Compound & Space group & Case & Theory & Remark & Result & experiment \\
\hline
Ti2GaC & R-3m & - & DFT-r2SCAN & - & cell parameter a 3.068 Å; c-axis length 20.01 Å; density 5.421 g cm⁻³; average distance from each atom to its closest neighbor 2.286 Å; min. internuclear distance 2.109 Å & - \\
gallium aluminum nitride Ga$_3$Al$_4$N$_7$ & R3m & phosphorus-on-nitrogen substitution (PN) (site 7 of 7), P doping level: 14.3% & DFT-r2SCAN & - & cell parameter a 3.200 Å; c-axis length 56.17 Å; ⟨d$_{NN}$⟩ (dopant site, 4-fold coordination) 2.244 Å; relative variation of the volume per atom 9.484 % & - \\
KNaPdS2 & Cmc21 & - & DFT-r2SCAN & - & cell parameter a 3.610 Å; b lattice parameter 11.09 Å; c-axis length 11.15 Å & - \\
VFe4Al3 & P4/mmm & Cu substituting for Fe (14-fold site), 1 in 16 & DFT-PBEsol & - & cell parameter a 2.842 Å; c-axis length 11.37 Å; ⟨d$_{NN}$⟩ (dopant site, 14-fold coordination) 2.643 Å; relative variation of the volume per atom 0.591 % & - \\
Cs$_2$MoOCl$_5$ & I4mm & nitrogen-on-oxygen substitution (NO), 1 in every 4 substituted & DFT-r2SCAN & - & cell parameter a 7.187 Å; c-axis length 10.54 Å; d$_{avg}$ (doped site to nearest atom) 1.645 Å; relative variation of the volume per atom -0.154 % & - \\
nickel bismuth fluoride NiBi$_2$F$_8$ & - & lead-on-bismuth substitution (PbBi) in a sheet, 1 in every 6 substituted & DFT-r2SCAN & not the ground state & cell parameter a 3.472 Å; b lattice parameter 19.36 Å; height difference Δz between the highest and lowest atoms 2.993 Å; ⟨d$_{NN}$⟩ (dopant site, 8-fold coordination) 2.397 Å; relative change in area per atom -0.262 % & - \\
strontium tantalum nitride Sr$_2$TaN$_3$ & C2/c & - & DFT-HSE06 & - & cell parameter a 6.020 Å; b lattice parameter 11.27 Å; c-axis length 12.59 Å; interaxial angle β in the conventional cell 92.15 deg & a = 6.005, b = 11.313, c = 12.603 Å (X-ray powder diffraction, on the paper's own axes) \\
parkerite-type Ni$_3$Bi$_2$Se$_2$ & - & - & DFT-r2SCAN & - & cell parameter a 11.22 Å; b lattice parameter 8.210 Å; c-axis length 8.093 Å & - \\
Sc-Rh-Pd-In compound Sc$_4$RhPd$_2$In & R-3m & - & DFT-r2SCAN & - & cell parameter a 4.730 Å; c-axis length 23.12 Å & - \\
Ta-Ir-Co compound TaIrCo$_4$ & F-43m & rhodium-on-cobalt substitution (RhCo), 1 in every 16 substituted & DFT-PBEsol & - & cell parameter a 6.617 Å; ⟨d$_{NN}$⟩ (dopant site, 6-fold coordination) 2.399 Å; relative variation of the volume per atom 1.483 % & - \\
Ca-Cu-Zn-Al compound Ca$_2$Cu$_4$Zn$_3$Al & P-4m2 & - & DFT-r2SCAN & - & cell parameter a 3.987 Å; c-axis length 10.87 Å & - \\
SrZnGa & P63/mmc & Ni substituting for Zn, 1 in 8 & DFT-PBEsol & doubtful: the k-mesh, or the interpolation on it, may be too coarse & cell parameter a 4.484 Å; c-axis length 8.145 Å & - \\
Cs$_2$Ag$_2$ZrS$_3$Se & P1 & - & DFT-HSE06 & - & cell parameter a 6.229 Å; b lattice parameter 6.252 Å; c-axis length 7.794 Å & - \\
ordered Hf$_{0.5}$Ti$_{0.5}$Si$_2$ & F222 & - & DFT-r2SCAN & - & cell parameter a 4.911 Å; b lattice parameter 8.423 Å; c-axis length 8.727 Å & - \\
yttrium copper arsenide YCu$_2$As$_2$ & P-3m1 & - & DFT-r2SCAN & - & cell parameter a 4.051 Å; c-axis length 6.539 Å; density 6.538 g cm⁻³; average distance from each atom to its closest neighbor 2.518 Å; min. internuclear distance 2.422 Å & - \\
lanthanum platinum antimonide LaPt$_6$Sb & P4/mmm & - & DFT-r2SCAN & - & cell parameter a 4.159 Å; c-axis length 8.187 Å; density 16.79 g cm⁻³; average distance from each atom to its closest neighbor 2.857 Å; mean Pt–neighbor distance (12 nearest neighbors) 2.926 Å & - \\
BaSF & C2/m & lanthanum-on-barium substitution (LaBa), 1 in every 8 substituted & DFT-r2SCAN & - & cell parameter a 6.051 Å; b lattice parameter 6.165 Å; c-axis length 7.377 Å; ⟨d$_{NN}$⟩ (dopant site, 4-fold coordination) 2.455 Å; relative variation of the volume per atom -1.746 % & - \\
yttrium zirconium germanide YZrGe & P4/nmm & - & DFT-r2SCAN & - & cell parameter a 4.193 Å; c-axis length 7.923 Å; density 6.025 g cm⁻³; average distance from each atom to its closest neighbor 2.984 Å; min. internuclear distance 2.955 Å & - \\
ordered Ba$_{0.75}$Ca$_{0.25}$ & C2/m & hafnium-on-calcium substitution (HfCa), 1 in every 8 substituted & DFT-r2SCAN & - & cell parameter a 8.492 Å; b lattice parameter 8.492 Å; c-axis length 13.49 Å; ⟨d$_{NN}$⟩ (dopant site, 12-fold coordination) 4.098 Å; relative variation of the volume per atom -4.496 % & - \\
tin platinum selenide SnPt$_3$Se$_8$ & P-3m1 & phosphorus-on-selenium substitution (PSe) (site 1 of 4), 1 in every 32 substituted & r2SCAN+D3(BJ) & - & cell parameter a 3.751 Å; c-axis length 21.70 Å; ⟨d$_{NN}$⟩ (dopant site, 3-fold coordination) 2.401 Å; relative variation of the volume per atom -1.188 % & - \\
pyrite-type plumbic oxide & - & - & DFT-r2SCAN & - & cell parameter a 5.378 Å; density 10.22 g cm⁻³; average distance from each atom to its closest neighbor 2.196 Å; mean O–neighbor distance (3 nearest neighbors) 2.196 Å & PbO2 (plattnerite, P42/mnm): density = 9.64 g/cm³ \\
Ca$_2$CuO$_3$ (dicalcium cuprate) & Immm & sulfur-on-oxygen substitution (SO) (next to 2 Cu), 1 in every 15 substituted & DFT-r2SCAN & - & cell parameter a 3.353 Å; b lattice parameter 3.910 Å; c-axis length 12.12 Å; ⟨d$_{NN}$⟩ (dopant site, 2-fold coordination) 2.161 Å; relative variation of the volume per atom 6.484 % & - \\
CoAg & P3m1 & Pb substituting for Ag (site 1 of 2), 1 in 18 & DFT-r2SCAN & - & cell parameter a 2.783 Å; c-axis length 8.792 Å; ⟨d$_{NN}$⟩ (dopant site, 12-fold coordination) 2.994 Å; relative variation of the volume per atom 4.200 % & - \\
In7GaAs6Sb2 & Pm & Hg substituting for In (site 4 of 7), 14.3% Hg & DFT-r2SCAN & - & cell parameter a 10.71 Å; b lattice parameter 4.284 Å; c-axis length 10.75 Å; ⟨d$_{NN}$⟩ (dopant site, 4-fold coordination) 2.660 Å; relative variation of the volume per atom -0.452 % & - \\
cobalt tungsten silicide Co$_2$WSi$_2$ & Fmmm & - & DFT-r2SCAN & - & cell parameter a 4.968 Å; b lattice parameter 4.969 Å; c-axis length 9.817 Å; density 9.810 g cm⁻³; average distance from each atom to its closest neighbor 2.298 Å; mean Si–neighbor distance (5 nearest neighbors) 2.210 Å & - \\
ordered Sc$_{0.4}$Al$_{0.6}$N & Imm2 & - & DFT-r2SCAN & - & cell parameter a 3.221 Å; b lattice parameter 16.73 Å; c-axis length 4.414 Å & - \\
barium iridium rhodium silicide BaIrRhSi$_2$ & I-4m2 & - & DFT-r2SCAN & - & cell parameter a 4.117 Å; c-axis length 12.14 Å; density 7.883 g cm⁻³; average distance from each atom to its closest neighbor 2.585 Å; min. internuclear distance 2.367 Å & - \\
CsOsNO$_3$ & Pnma & - & DFT-HSE06 & - & cell parameter a 8.556 Å; b lattice parameter 7.426 Å; c-axis length 8.249 Å; density 4.881 g cm⁻³; average distance from each atom to its closest neighbor 1.952 Å; min. internuclear distance 1.663 Å & a = 8.409, b = 7.242, c = 8.089 Å (diffraction, on the paper's own axes) \\
Ba2ZrTiO6 & Fm-3m & La substituting for Zr, 1 in 4 & DFT-PBEsol & - & cell parameter a 8.237 Å; ⟨d$_{NN}$⟩ (dopant site, 6-fold coordination) 2.261 Å; relative variation of the volume per atom 3.521 % & - \\
4H-SnS2 & P63mc & Cr substituting for Sn, 1 in 8 & r2SCAN+rVV10 & - & cell parameter a 3.656 Å; c-axis length 11.48 Å; ⟨d$_{NN}$⟩ (dopant site, 6-fold coordination) 2.432 Å; relative variation of the volume per atom -4.100 % & - \\
francium copper arsenide FrCuAs & C2/m & - & DFT-r2SCAN & - & cell parameter a 14.30 Å; b lattice parameter 4.183 Å; c-axis length 6.887 Å; density 6.141 g cm⁻³; average distance from each atom to its closest neighbor 2.752 Å; interaxial angle β in the conventional cell 108.4 deg & - \\
Zr-Nb-Au compound Zr$_4$NbAu$_3$ & P4/mmm & scandium-on-niobium substitution (ScNb), 1 in every 4 substituted & DFT-r2SCAN & - & cell parameter a 3.368 Å; c-axis length 14.20 Å; ⟨d$_{NN}$⟩ (dopant site, 8-fold coordination) 3.020 Å; relative variation of the volume per atom 0.877 % & - \\